Within DFT-PBE, tetragonal Ta₂Nb₂CuAgAl₁₀ (space group I4/mmm, no. 139) (remark: doubtful: the average over energy may be far from the value at the Fermi level itself, and can even change the other way) is found to have an electronic density of states near the Fermi level (within about 0.4 eV) of 0.553 states/eV per atom. cubic Hg₃Sb₂ (space group Pn-3m, no. 224) was studied in PET-OMAD-S (machine-learned potential), where its cell volume per atom equals 30.6 Å^3/atom. trigonal GeSi₂ (space group P3m1, no. 156) was studied in HSE03, where its theoretical minimum direct band gap equals 0.892 eV. Within PET-OMat-S (machine-learned potential), monoclinic Sc₃InN₄ (space group C2/m, no. 12) (at 6 gigapascals) is found to have a cell volume per atom of 11.5 Å^3/atom. HgZnSeTe (space group Pmm2) was studied in Stillinger-Weber (force field), where its lowest zone-centre optic mode frequency (negative when imaginary) equals 79.29 cm⁻¹. orthorhombic SiCO₄ (space group Cmmm, no. 65) was studied in GW (G0W0@PBE), where its theoretical bandgap equals 3.80 eV. trigonal GaBP₂ (space group P-3m1, no. 164) was studied in PET-OMat-S (machine-learned potential) (remark: doubtful: it relaxed to a cell whose proportions differ from the given one's by over 8%), where its heat of formation equals 0.25 eV per atom. Within DFT-PBE, cubic perovskite SrTiO₃ is found to have a theoretical bandgap of 1.89 eV. In the lab, it shows a band gap of 3.2 eV (cubic perovskite). Within MS2, CaAl2 (space group I4/mmm) (on the lattice of CaCd2) is found to have an average Fermi velocity of 8.969 10⁵ m/s. Within rev-vdW-DF2, orthorhombic NbWMo₂S₈ (space group Imm2, no. 44) (remark: doubtful: it includes the strain energy of another functional's geometry) is found to have a heat of formation of -1.08 eV per atom. Within DFT-PBE, hexagonal Ag₆CS (space group P-6m2, no. 187) (lattice fixed to that of Ag₆CSe) is found to have an electronic density of states near the Fermi level (within about 0.2 eV) of 0.298 states/eV per atom. Within DFT-r2SCAN, LaY4As5 (space group R-3m) is found to have an electronic density of states near the Fermi level (within about 0.2 eV) of 0.075 states/eV per atom. tetragonal BaLiTeF (space group P4/nmm, no. 129) was studied in DFT (LDA), where its mass per unit volume equals 5.282 g cm⁻³, its mean nearest-neighbour (NN) spacing equals 2.669 angstrom, its cell length a equals 4.414 angstrom, its unit-cell parameter c equals 9.388 angstrom and its avg. NN distance at the Li site (4 neighbors) equals 2.737 angstrom. orthorhombic Pb₂ZrTiO₆ (space group Pmm2, no. 25) (+1% biaxial strain parallel to (100)) was studied in MACE-MPA-0 (machine-learned potential) (remark: doubtful: it relaxed to a cell whose proportions differ from the given one's by over 8%), where its cell volume per atom equals 14.9 Å^3/atom. Within PBE+SOC, lithium niobite (LiNbO₂) (at 4.5 gigapascals) is found to have a cell volume per atom of 9.4 Å^3/atom. When LiNbO2 (P63/mmc) at ambient pressure is measured, the volume is 9.66 Å³/atom (diffraction). Within AM05, rock-salt LaN (+2% biaxial strain parallel to (001)) is found to have a theoretical bandgap of 0.00 eV. Within DFT-PBE, a freestanding sheet of Ni₂PClBr₂ (in-plane uniaxial ε = +3%, ⊥ shortest lattice translation) is found to have an electronic density of states near the Fermi level (within about 0.2 eV) of 0.392 states/eV per atom, a spin polarisation near the Fermi level of 9.39 % and a highest spin moment of any atom of 0.808 μ_B. Within HSE06@PBE, cubic Y₃TlZnP₄ (space group P-43m, no. 215) (-1.6% biaxial strain parallel to (001)) is found to have a theoretical minimum direct band gap of 2.178 eV. In2AgCu (space group P-6m2) was studied in DFT-PBEsol (remark: without LO-TO splitting), where its highest phonon wavenumber at q = 0 (without LO–TO splitting) equals 186 cm⁻¹. Within DFT (LDA), marcasite-type FeSe₂ (space group Pnnm, no. 58) (-1.5% uniaxial strain parallel to [001]) (remark: doubtful) is found to have a theoretical bandgap of 0.26 eV. Experimentally, unstrained FeSe2 (orthorhombic, Pnnm) has a band gap of 1.0 eV. Within DFT-r2SCAN, rhombohedral Cr₂O₃ (space group R-3c, no. 167) is found to have a highest spin moment of any atom of 2.748 μ_B. In the lab, it shows an ordered moment of 2.8 μB (for Cr, 4.2 K). Hf3Zr3C4 (space group P3m1) was studied in DFT-r2SCAN, where its mass per unit volume equals 9.236 g cm⁻³, its mean nearest-neighbour (NN) spacing equals 2.259 angstrom, its cell length a equals 3.291 angstrom, its unit-cell parameter c equals 16.43 angstrom and its avg. NN distance at the Zr site (3 neighbors) equals 2.247 angstrom. monoclinic In₆PAs₂Sb₃ (space group Cm, no. 8) ((100) plane strained biaxially by +1%, remaining dimensions unchanged) was studied in DFT-r2SCAN, where its mean nearest-neighbour (NN) spacing equals 2.789 angstrom, its shortest center-to-vertex distance in the In coordination polyhedron equals 2.654 angstrom and its longest In–X distance (X = first-shell neighbor) equals 3.270 angstrom. Within DFT (LDA), orthorhombic HgSnSTe (space group Amm2, no. 38) (remark: doubtful: it includes the strain energy of another functional's geometry) is found to have a heat of formation of -0.21 eV per atom.